{"formula": "MgAl₃B₈", "sg": "Pmmm", "case": "(001) plane strained biaxially by +2.4%", "xc": "DFT-r2SCAN", "calculated band gap [eV]": 0.00}
{"formula": "Hg₂ZnSe₃", "sg": "C2", "xc": "SevenNet-0+D3(BJ) (machine-learned potential)", "remark": "without LO-TO splitting", "highest zone-center phonon [cm-1]": 219}
{"formula": "HfNb₂TiC₄", "sg": "C2/m", "case": "(100) biaxial strain, ε∥ = -1.5%, ε⊥ = 0", "xc": "r2SCAN+rVV10", "density of states within about 0.2 eV of the Fermi level [states/eV per atom]": 0.303}
{"formula": "NbMnSi", "sg": "P6̄2m", "xc": "WC", "density of states within about 0.2 eV of the Fermi level [states/eV per atom]": 0.706, "spin polarisation near the Fermi level [%]": 37.17, "largest spin moment on one atom [μB]": 0.795}
{"formula": "CdZnSeTe", "sg": "P3m1", "case": "-1.5% uniaxial strain along [1-100]", "xc": "r2SCAN+rVV10", "calculated smallest direct gap [eV]": 1.042}
{"formula": "MgTaNbO₆", "sg": "P4̄2₁m", "case": "(001) plane strained biaxially by -3.6%", "xc": "DFT-PBEsol", "strain normal to the (001) plane [%]": 2.680}
{"formula": "ordered SnS₀.₅Te₀.₅", "sg": "Cm", "case": "-1% [100] uniaxial strain", "xc": "DFT-PBEsol", "lattice constant a [Å]": 7.310, "lattice constant b [Å]": 4.274, "lattice constant c [Å]": 7.347, "density [g/cm³]": 6.101, "mean distance to the nearest neighbour [Å]": 2.940, "shortest distance from Te to its first shell of neighbours [Å]": 3.109}
{"formula": "elpasolite Rb2KScF6", "sg": "Fm-3m", "xc": "optB88-vdW", "remark": "doubtful", "hole mass (harmonic mean over directions) [m_e]": 5.643}
{"formula": "ordered Sn₀.₂Si₀.₈C", "sg": "R3m", "xc": "DFT-PBE", "lattice constant a [Å]": 3.193, "lattice constant c [Å]": 39.43, "density [g/cm³]": 4.165, "mean distance to the nearest neighbour [Å]": 1.912, "shortest distance from Si to its first shell of neighbours [Å]": 1.851, "longest distance from Si to its first shell of neighbours [Å]": 1.946}
{"formula": "Sn3GeSi2N8", "sg": "Pm", "case": "-0.8% biaxial strain in the (010) plane", "xc": "DFT-PBE", "volume [Å³/atom]": 13.9}
{"formula": "Ni₂In₃", "sg": "P3̄m1", "case": "at 6 GPa", "xc": "DFT-PBEsol", "density of states within about 0.2 eV of the Fermi level [states/eV per atom]": 0.310, "Drude plasma energy (mean over directions) [eV]": 5.371, "Drude plasma energy (in the basal plane) [eV]": 5.742, "Drude plasma energy (along c) [eV]": 4.539, "resistivity times mean free path, ρλ (mean over directions) [10⁻¹⁶ Ω m²]": 13.50, "resistivity times mean free path, ρλ (in the basal plane) [10⁻¹⁶ Ω m²]": 12.05}
{"formula": "ScSbSTe₂", "case": "2D sheet", "xc": "MACE-MPA-0 (machine-learned potential)", "lowest optical phonon at the zone centre (negative if imaginary) [cm⁻¹]": 60.49}
{"formula": "W2V2SeTe7", "sg": "Pm", "xc": "rev-vdW-DF2", "mean distance from the V site to its 8 nearest neighbours [Å]": 2.730}
{"formula": "barium metatitanate", "sg": "Amm2", "case": "(100) plane strained biaxially by +2.4%", "xc": "DFT-PBE", "longest distance from Ti to its first shell of neighbours [Å]": 1.983, "strain normal to the (100) plane [%]": -1.649}
{"formula": "MnFeAs", "sg": "P4/nmm", "xc": "SevenNet-l3i5 (machine-learned potential)", "volume [Å³/atom]": 13.2, "expt.": "volume = 14.00 Å³/atom (diffraction)"}
{"formula": "SnC₇", "sg": "Pmm2", "case": "at 2 GPa", "xc": "DFT-PBEsol", "density of states within about 0.2 eV of the Fermi level [states/eV per atom]": 0.102}
{"formula": "Pt8SiGe3", "sg": "P-6m2", "case": "at 2.5 GPa", "xc": "DFT-PBEsol", "volume [Å³/atom]": 15.0}
{"formula": "ScCu2InO4", "sg": "P-3m1", "case": "+3% biaxial strain in the (0001) plane", "xc": "DFT-r2SCAN", "remark": "doubtful", "energy relative to the unstrained cell [meV/atom]": 14.67}
{"formula": "CoPt2Ni", "sg": "Pmmm", "xc": "DFT-PBE", "lattice constant a [Å]": 2.703, "lattice constant b [Å]": 3.673, "lattice constant c [Å]": 5.411, "density [g/cm³]": 15.70, "mean distance to the nearest neighbour [Å]": 2.651}
{"formula": "Y5InN6", "sg": "P2/m", "xc": "DFT-PBE", "remark": "doubtful: it includes the strain energy of another functional's geometry", "formation energy [eV/atom]": -1.38}
{"formula": "hafnium(IV) sulfide", "sg": "Fm3̄m", "xc": "PW91", "volume [Å³/atom]": 20.1}
{"formula": "ordered Cd₀.₈Hg₀.₂Se", "sg": "P6₃mc", "xc": "DFT-r2SCAN", "hole mass (harmonic mean over directions) [m_e]": 0.278, "energy relative to the P3m1 order with 20% unlike pairs [meV/atom]": 0.075}
{"formula": "Li₂PtPdZn₄", "sg": "R3̄m", "case": "ε = -3% along [112̄0], all other strain components zero", "xc": "DFT (LDA)", "density of states within about 0.2 eV of the Fermi level [states/eV per atom]": 0.293, "energy relative to the unstrained cell [meV/atom]": 8.284, "uniaxial stress, positive in tension [GPa]": -6.624}
{"formula": "Ag₈MnO₆", "sg": "R3̄", "xc": "DFT-r2SCAN", "largest spin moment on one atom [μB]": 3.000}
{"formula": "K₂P₄S₇", "sg": "C2/c", "xc": "PET-OMAD-S (machine-learned potential)", "bulk modulus [GPa]": 13}
{"formula": "Fe₂CoNi₂", "sg": "I4mm", "xc": "MEAM (force field)", "shear modulus (Hill average) [GPa]": 70.34, "Young's modulus (Hill average) [GPa]": 187.6, "elastic constant C11 [GPa]": 314.9, "elastic constant C12 [GPa]": 93.33, "elastic constant C13 [GPa]": 154.5, "elastic constant C33 [GPa]": 253.7}
{"formula": "In₂BP₂As", "sg": "Imm2", "xc": "DFT (LDA)", "density [g/cm³]": 5.140, "mean distance to the nearest neighbour [Å]": 2.174, "lattice constant a [Å]": 3.809, "lattice constant b [Å]": 11.45, "lattice constant c [Å]": 5.592, "mean distance from the B site to its 4 nearest neighbours [Å]": 2.079}
{"formula": "Mg2SSe", "sg": "P4/mmm", "case": "-0.75% uniaxial strain along [110]", "xc": "DFT-r2SCAN", "electron effective mass [m_e]": 0.33}
{"formula": "CuZnS₂", "sg": "Pmc2₁", "xc": "SevenNet-l3i5 (machine-learned potential)", "formation energy [eV/atom]": -0.42}
{"formula": "BiSbSe₃", "sg": "Cc", "xc": "DFT-PBE", "volume [Å³/atom]": 30.5}
{"formula": "Ti₂CN", "sg": "C2/m", "xc": "DFT-r2SCAN", "volume [Å³/atom]": 9.8}
{"formula": "Ta₂NbN₃", "sg": "P6̄", "xc": "PW91", "remark": "doubtful", "density of states within about 0.2 eV of the Fermi level [states/eV per atom]": 0.110}